Calculated properties

When ZrFe6Al6 (Immm) is calculated with r²SCAN, the mass density is 5.48 g/cm3, the energy above the convex hull of competing phases is -13 meV atom⁻¹, the cohesive energy of the solid is 4.60 eV/atom and the D(EF) is 0.45 per eV per atom.
We ran r2SCAN+rVV10 on MgTe (Fm-3m) and found that its volume per atom is 26.0 Å³ per atom. As measured, MgTe (P63mc) has a volume of 33.00 Å³/atom (diffraction).
When Ba4In2Te2Se5 (Pnma) is calculated with HSE, the calculated minimum vertical gap between the valence and conduction bands is 2.39 eV.
We ran GGA-PBEsol on a La3Ni4Si4(114) slab (Immm) (non-spin-polarized) and found that its surface energy per unit area is 1.24 J/m2.
When a Ba3Mn2RuO9(11-20) slab (R3m) is calculated with the study of adsorption in HSE06+D4 (starting from r2SCAN's structures), the HSE06-D4 adsorption energy of OH is -0.776 eV.
We ran r2SCAN+rVV10 on ordered Ba0.75Sr0.25ZrO3 (I4/mmm) and found that its modulus of rigidity (G) is 93 GPa and its tensile modulus is 235 GPa.
We ran derived from HSE06, and from the study of self-trapping (r2SCAN, with the carrier's self-interaction removed), with any spin-orbit correction on Zn2AlO2N (Cmc21) and found that its calculated bandgap with any SOC correction, minus the depth of the hole polaron level is 2.30 eV.
We ran r2SCAN+rVV10 on Ba3PtO4 (P4/mbm) and found that its mass density is 7.46 g/cm3, its energy above the convex hull of competing phases is 128 meV atom⁻¹ and its cohesive energy of the solid is 5.28 eV/atom.